compound & space group & case & method & remark & result & measured \\
\hline
Hf3ZrO8 & P-42m & -3% uniaxial strain along [001], other dimensions held & GLLB-SC & - & m$_e$* 1.06 m_0 & - \\
GeScSb$_3$S$_7$ & P3m1, #156 & -3% uniaxial strain along [0001], other dimensions held & HSE06 hybrid DFT & - & theoretical electronic band gap 0.86 eV & - \\
Y3Au4 & R-3 & - & PET-OMat-S (machine-learned potential) & - & volume 22.7 Å³/atom & - \\
titanium tin selenide TiSn$_3$Se$_8$ & P2/m, #10 & +1.5% biaxial strain in the (100) plane & vdW-DF2 & doubtful: it relaxed to a cell whose proportions differ from the given one's by over 8% & DOS near E$_F$ (about ±0.4 eV) 0.660 states/eV per atom; strain energy E$_s$ 2.459 meV per atom; avg. in-plane stress (+ = tension) 0.894 GPa & - \\
calcium indium silicide CaIn$_2$Si$_2$ & P4mm, #99 & +1.5% uniaxial strain along [001] & DFT (PBEsol) & - & average transverse strain -0.266 % & - \\
WO$_2$Se & P4/mmm, #123 & - & PBEsol+U & - & theoretical electronic band gap 0.00 eV & - \\
scandium aluminum gallium nitride ScAlGa$_2$N$_4$ & R3m, #160 & +0.8% biaxial strain in the (0001) plane & DFT (PBE) & - & frequency of the lowest Γ-point optical mode (negative values denote imaginary frequencies) 106.2 cm⁻¹; relative permittivity ε$_r$ (electronic contribution, averaged over directions) 8.374; n$_∞$ (orientational average) 2.894; birefringence n$_∥$ − n$_⊥$ relative to the optic axis -0.060 & - \\
Re$_2$Cr intermetallic & P$\bar{3}$m1, #164 & +1.2% biaxial strain in the (10-10) plane & PET-MAD-S 1.6 (machine-learned potential) & - & strain energy E$_s$ 5.723 meV per atom; avg. in-plane stress (+ = tension) 5.343 GPa & - \\
RuTiSrBaO$_6$ & P4mm, #99 & -1.5% biaxial strain in the (110) plane & CHGNet 0.3.0 (machine-learned potential) & - & volume 12.7 Å³/atom & - \\
beryllium manganese scandium silicide Be$_2$MnScSi$_2$ & P$\bar{3}$m1, #164 & at 4 GPa & DFT (PBE) & - & DOS near E$_F$ (about ±0.2 eV) 0.415 states/eV per atom & - \\
tungsten oxide WO$_3$ & Pm$\bar{3}$m, #221 & - & WC & - & theoretical E$_g$^dir 1.545 eV & WO3 (P21/c): smallest direct gap 3.5 eV (direct optical gap, photoelectrochemical) \\
hafnium oxide HfO$_2$ & P$\bar{3}$m1, #164 & +1.8% shear strain between [11-20] and [0001] & HSE06@PBE & - & theoretical E$_g$^dir 6.721 eV & unstrained HfO2 (monoclinic, P21/c): smallest direct gap 5.61 eV (powder, 300 K, diffuse reflectance) \\
GaAs & R-3m & - & DFT (PBE) & - & bulk modulus K 56 GPa & GaAs (F-43m): bulk modulus 74.7 GPa \\
magnesium zinc oxide Mg$_3$Zn$_2$O$_5$ & R$\bar{3}$m, #166 & - & DFT (PBEsol) & - & a 2.997 angstrom; unit cell dimension c 36.63 angstrom; crystal density 4.960 g/cm³; mean nearest-neighbour (NN) spacing 2.111 angstrom; minimum distance from O to its nearest neighbors 2.098 angstrom; largest O–ligand distance in the first coordination shell 2.135 angstrom & - \\
GaPb$_2$SbO$_6$ & P4/mmm, #123 & +2% biaxial strain in the (100) plane & r²SCAN+rVV10 & - & theoretical electronic band gap 1.18 eV & - \\
CoAgCu intermetallic & Imm2, #44 & - & PET-OMat-S (machine-learned potential) & - & volume 13.6 Å³/atom & - \\
cesium manganese fluoride Cs$_2$MnF$_6$ & Fm$\bar{3}$m, #225 & - & DFT (PBEsol) & - & maximum site-projected spin moment 2.696 μB & - \\
Mg$_2$SbBr & R$\bar{3}$m, #166 & - & PET-OMat-S (machine-learned potential) & - & elastic constant C$_{11}$ 63.36 GPa; elastic constant C$_{12}$ 26.87 GPa; elastic constant C$_{13}$ 16.30 GPa; elastic constant C$_{33}$ 52.84 GPa; elastic constant C$_{44}$ 3.05 GPa & - \\
zirconium iodide ZrI$_4$ & P$\bar{4}$3m, #215 & -2% biaxial strain in the (001) plane & mBJ & doubtful & directionally averaged hole effective mass (harmonic mean) 1.343 m_0 & - \\
Zn2SeTe & P-4m2 & -0.5% biaxial strain in the (100) plane & DFT-LDA & - & theoretical E$_g$^dir 0.769 eV & unstrained ZnSe0.5Te0.5 (alloy, F-43m): band gap 2.12 eV \\
NbW$_3$S$_5$Se$_3$ & P3m1, #156 & - & r2SCAN meta-GGA & doubtful: it includes the strain energy of another functional's geometry & heat of formation -0.85 eV atom⁻¹ & - \\
lead tin oxide PbSnO$_2$ & R3m, #160 & -1.5% biaxial strain in the (0001) plane & HSE06@PBE & - & theoretical electronic band gap 1.74 eV & - \\
Ta2S5 & I4/mmm & - & PET-MAD-S 1.6 (machine-learned potential) & - & bulk modulus K 63 GPa & - \\
Y$_2$GeSiO$_7$ & C2/m, #12 & -3% uniaxial strain along [100] & DFT (PBE) & - & theoretical E$_g$^dir 4.541 eV & - \\
cubic Cs2RbInF6 & Fm-3m & -4.5% [111] uniaxial strain, lateral dimensions fixed & PET-OMat-S (machine-learned potential) & - & strain energy E$_s$ 6.086 meV per atom; σ (uniaxial, tension positive) -2.055 GPa & - \\
Ga$_3$N$_2$As & P3m1, #156 & -0.5% biaxial strain in the (0001) plane & r2SCAN meta-GGA & - & a 3.422 angstrom; unit cell dimension c 8.673 angstrom; crystal density 5.894 g/cm³; mean nearest-neighbour (NN) spacing 2.028 angstrom; minimum distance from N to its nearest neighbors 1.945 angstrom; largest N–ligand distance in the first coordination shell 2.056 angstrom & - \\
Mg6CdZnO8 & Cmmm & - & revPBE+D3 & - & volume 10.2 Å³/atom & - \\
In$_2$PAs & P$\bar{4}$m2, #115 & +3% uniaxial strain along [100] & PBE+D3(BJ) & - & strain energy E$_s$ 5.443 meV per atom; σ (uniaxial, tension positive) 2.130 GPa & - \\
Hg$_4$Cd$_4$Te$_7$Se & P3m1, #156 & +2.4% biaxial strain in the (10-10) plane & DFT (PBEsol) & - & strain energy E$_s$ 6.853 meV per atom; avg. in-plane stress (+ = tension) 1.435 GPa & - \\
SrSbBr & Fmmm, #69 & - & revPBE+D3(BJ) & - & volume 32.2 Å³/atom & - \\
In$_6$P$_5$N & P31m, #157 & - & MACE-MPA-0 (machine-learned potential) & without LO-TO splitting & maximum zone-center phonon frequency (no LO-TO splitting) 437 cm⁻¹ & - \\
lead silicide Pb$_2$Si$_3$ & Cm, #8 & - & PET-MAD-S 1.6 (machine-learned potential) & - & polycrystalline shear modulus in the Voigt-Reuss-Hill approximation 29.06 GPa; E$_{VRH}$ 74.25 GPa & - \\